DFT results

| formula | symmetry | system | functional | remark | result | measured |
|---|---|---|---|---|---|---|
| FeRu | P4/nmm, #129 | - | MACE-MPA-0 (machine-learned potential) | - | lowest zone-centre optic mode frequency (negative when imaginary) 92.57 cm⁻¹ | - |
| CaSi2Tl2 | P4mm, #99 | (110) biaxial strain, ε = +0.5% | SevenNet-0 (machine-learned potential) | - | strain energy 0.251 meV/atom; avg. in-plane stress (+ = tension) 0.261 GPa | - |
| GeSi3TaTi | C2, #5 | - | PBE | - | DOS within ~0.2 eV of E_F 0.274 states/eV per atom | - |
| Au3PdSn | P3m1, #156 | (0001) biaxial strain, ε = -0.75% | PW91 | - | DOS within ~0.2 eV of E_F 0.432 states/eV per atom | - |
| AgCu2Pt | P2, #3 | - | MACE-MPA-0 (machine-learned potential) | - | VRH shear modulus G 44.52 GPa; polycrystalline Young's modulus (Hill) 121.0 GPa; Poisson's ratio (Hill) 0.359; longitudinal wave velocity of the polycrystalline aggregate 4.053 km/s; polycrystalline shear wave velocity 1.900 km/s; Debye temperature (elastic) 261.3 K | - |
| F3PY2 | Cmmm, #65 | at 2 GPa | r²SCAN | - | unit-cell parameter a 7.892 angstrom; b-axis length 8.554 angstrom; lattice parameter c 4.118 angstrom; calculated density 3.175 g/cm³; average nearest-neighbour interatomic distance 2.248 angstrom; shortest F nearest-neighbour distance 2.148 angstrom | - |
| CdCu4S5 | R3m, #160 | - | PET-MAD-S 1.6 (machine-learned potential) | - | elastic modulus C44 14.90 GPa | - |
| FeCo2NiGe8 | P4/mmm | at 4 GPa | PBEsol | doubtful | DOS within ~0.4 eV of E_F 0.482 states/eV per atom | - |
| RuFeS4 | P2/m | - | LDA | - | average volume per atom 13.8 A^3/atom | - |
| CdS2Zn | P3m1, #156 | (0001) biaxial strain, ε = +3% | PBE | doubtful | mean high-frequency relative permittivity 6.136; mean long-wavelength refractive index 2.477 | - |
| Cd2O4Ti | Pbam, #55 | - | PBEsol | doubtful: it includes the strain energy of another functional's geometry | formation energy per atom -1.93 eV/atom | - |
| Sc3SbSeTe5 | Cm | - | PET-OMAD-S (machine-learned potential) | - | lowest zone-centre optic mode frequency (negative when imaginary) 51.55 cm⁻¹ | - |
| SSe2TeZn4 | P3m1, #156 | (0001) biaxial strain, ε = +0.8% | Stillinger-Weber (force field) | - | average volume per atom 23.9 A^3/atom | - |
| Ag2CuSn | Pmm2, #25 | - | PET-OMAD-S (machine-learned potential) | without LO-TO splitting | maximum zone-center phonon frequency (no LO-TO splitting) 181 cm⁻¹ | - |
| LuGaO3 | P3m1 | -1.2% biaxial strain in the (0001) plane | PBEsol | doubtful | average volume per atom 11.9 A^3/atom | - |
| hexagonal GaN | - | - | MACE-MPA-0 (machine-learned potential) | - | elastic modulus C44 83.62 GPa; Poisson's ratio (Hill) 0.230; Vickers hardness H_V from an empirical formula 15.41 GPa; longitudinal wave velocity of the polycrystalline aggregate 6.994 km/s; polycrystalline shear wave velocity 4.139 km/s; Debye temperature (elastic) 601.8 K | C44 = 105 GPa (single crystal, 300 K), Poisson's ratio = 0.23 (biaxial strain, survey of literature data, x-ray lattice strain), Vickers hardness = 15.1 GPa, longitudinal speed of sound = 7.8 km/s (from the single-crystal elastic constants), transverse speed of sound = 4.444 km/s (single crystal, average of measured single-crystal elastic constants), Debye temperature = 600 K (298 K) |
| Br2Ca6ClSb3 | P31m, #157 | - | PBE0@PBE | - | computed lowest direct band-gap energy E_dir 2.714 eV | - |
| O9RbSn3V | P-6c2, #188 | - | PBE+U | - | total magnetic moment per atom 0.00 μ_B/atom | - |
| α-CsCl | Pm-3m | - | HSE06@PBE | - | computed bandgap energy 6.27 eV | band gap = 8.3 eV (CsCl type, mostly low-temperature values) |
| FeLaO3 | R-3c, #167 | initial symmetry R-3c | MACE-MPA-0 (machine-learned potential) | - | average volume per atom 12.5 A^3/atom | FeLaO3 (Pnma): volume = 12.14 Å³/atom (275 K, diffraction) |
| Co3Rh | P21/m, #11 | (100) biaxial strain, ε = -1.5% | SevenNet-l3i5 (machine-learned potential) | - | strain energy 3.377 meV/atom; avg. in-plane stress (+ = tension) -3.006 GPa | - |
| CsCl-type MnRh | - | (001) biaxial strain, ε = -2% | revPBE | - | total magnetic moment per atom 2.04 μ_B/atom | - |
| AlBaPb | P-6m2, #187 | - | PBEsol | - | lowest zone-centre optic mode frequency (negative when imaginary) -60.97 cm⁻¹ | - |
| zinc-blende AlN | - | under uniaxial strain of +0.75% in the [111] direction | PBE | - | average volume per atom 10.7 A^3/atom | unstrained AlN (P63mc): volume = 10.43 Å³/atom (diffraction) |